DFT results

Within PET-OMAD-S+D3(BJ) (machine-learned potential), tantalum diarsenide (space group #12) is found to have a cell volume per atom of 17.1 A^3/atom.
As measured, InN (P63mc) has a volume of 15.39 Å³/atom (diffraction). hexagonal indium(III) nitride was studied in PBEsol+D3(BJ), where its cell volume per atom equals 15.5 A^3/atom.
Within rev-vdW-DF2, ordered GeS$_{0.25}$Se$_{0.5}$Te$_{0.25}$ (space group #6) (+1% biaxial strain parallel to (001)) is found to have a cell volume per atom of 24.6 A^3/atom.
In the lab, K1.5Na0.5CrO4 (P-3m1) at ambient pressure shows a volume of 15.96 Å³/atom (diffraction). Within PET-OMAD-S (machine-learned potential), trigonal K$_{1.5}$Na$_{0.5}$CrO$_{4}$ (pressurized to 1.5 GPa) is found to have a cell volume per atom of 15.0 A^3/atom.
RhCuAl2 (space group C2/m) was studied in DFT (PBEsol), where its cell volume per atom equals 13.5 A^3/atom.
Within DFT (PBE), Rh$_{3}$Cu$_{3}$Al$_{2}$ (space group #166) is found to have a cell volume per atom of 13.6 A^3/atom.
Fe$_{5}$Co$_{4}$Pd (space group #83) (-0.8% [110] uniaxial strain) was studied in EAM (force field), where its cell volume per atom equals 11.7 A^3/atom.
HfNiGeSi (space group #31) was studied in PET-OMat-S (machine-learned potential), where its cell volume per atom equals 15.5 A^3/atom.
In experiments on unstrained LiBeAs (P4/nmm), the volume is 14.57 Å³/atom (diffraction). LiBeAs (space group #129) (+1.5% biaxial strain parallel to (110)) was studied in SevenNet-0 (machine-learned potential), where its cell volume per atom equals 14.7 A^3/atom.
Measurements on Ru (P63/mmc) find a volume of 13.57 Å³/atom (diffraction). Within CHGNet 0.3.0 (machine-learned potential), face-centered cubic ruthenium metal is found to have a cell volume per atom of 14.0 A^3/atom.
La$_{4}$ZrSi$_{2}$O$_{12}$ (space group #148) was studied in SevenNet-l3i5+D3(BJ) (machine-learned potential), where its cell volume per atom equals 11.8 A^3/atom.
Experiment gives Rb2PdC2 (P-3m1) a volume of 26.30 Å³/atom (diffraction). Within AM05, Rb2PdC2 (space group P-3m1) is found to have a cell volume per atom of 26.5 A^3/atom.
Within DFT (PBE), CaLaTi$_{2}$O$_{6}$ (space group #225) (pressurized to 4.5 GPa) is found to have a cell volume per atom of 11.8 A^3/atom.
zirconium(IV) sulfide (space group #225) was studied in MACE-MPA-0 (machine-learned potential), where its cell volume per atom equals 20.5 A^3/atom.
Within DFT (PBEsol), La$_{2}$ScAlO$_{6}$ (space group #123) (pressurized to 10 GPa) is found to have a cell volume per atom of 11.3 A^3/atom.
HfZr3O8 (space group Pmmm) was studied in PET-OMAD-S (machine-learned potential), where its cell volume per atom equals 10.7 A^3/atom.
Within DFT (PBE), EuZnAlP2 (space group P21/m) (+0.75% uniaxial strain along [010]) is found to have a cell volume per atom of 19.9 A^3/atom.
Within DFT (PBEsol), ordered Zr$_{0.2}$Ti$_{0.8}$N (space group #87) (-4.5% [100] uniaxial strain) is found to have a cell volume per atom of 9.6 A^3/atom.
Within DFT (PBEsol), VNi$_{5}$Co$_{4}$ (space group #123) is found to have a cell volume per atom of 10.8 A^3/atom.
Cd2HgSTe2 (space group P3m1) was studied in PET-MAD-S 1.6 (machine-learned potential), where its cell volume per atom equals 31.9 A^3/atom.
Within DFT (PBEsol), W$_{3}$GeSi$_{5}$ (space group #8) is found to have a cell volume per atom of 13.7 A^3/atom.
As measured, AlSb (F-43m) has a volume of 28.86 Å³/atom (diffraction). aluminum antimonide (space group #123) was studied in PET-MAD-S 1.6 (machine-learned potential), where its cell volume per atom equals 23.8 A^3/atom.
Within SevenNet-l3i5 (machine-learned potential), Hf3ZrN2 (space group Amm2) is found to have a cell volume per atom of 15.8 A^3/atom.
When unstrained CuSbS2 (Pnma) is measured, the volume is 20.69 Å³/atom (diffraction). copper antimony disulfide (space group #62) (-0.5% [001] uniaxial strain) was studied in PET-OMat-S (machine-learned potential), where its cell volume per atom equals 21.2 A^3/atom.
As measured, PtTe2 (P-3m1) has a volume of 24.43 Å³/atom (diffraction). platinum ditelluride (space group #205) was studied in DFT (PBEsol), where its cell volume per atom equals 24.4 A^3/atom.
In experiments on unstrained Ni (Fm-3m), the volume is 10.94 Å³/atom (293 K, diffraction). nickel (space group #225) (-0.5% biaxial strain parallel to (111)) was studied in MEAM (force field), where its cell volume per atom equals 10.8 A^3/atom.
Within DFT (PBEsol), NaLiSe2 (space group P3m1) is found to have a cell volume per atom of 21.9 A^3/atom.
orthorhombic MgSiN2 (space group Pna21) (-2% biaxial strain in the (100) plane) was studied in DFT (PBEsol), where its cell volume per atom equals 10.4 A^3/atom.
Within DFT (PBEsol), Ag$_{3}$Au$_{3}$Sn$_{2}$ (space group #6) is found to have a cell volume per atom of 18.3 A^3/atom.
Within MACE-MPA-0 (machine-learned potential), Zr$_{2}$CN (space group #123) is found to have a cell volume per atom of 12.6 A^3/atom.
ordered Hf$_{0.5}$Ti$_{0.5}$C (space group #12) (+1.2% biaxial strain parallel to (100)) was studied in DFT (r2SCAN), where its cell volume per atom equals 11.6 A^3/atom.
Sn3Si (space group R3m) was studied in DFT (PBE), where its cell volume per atom equals 32.2 A^3/atom.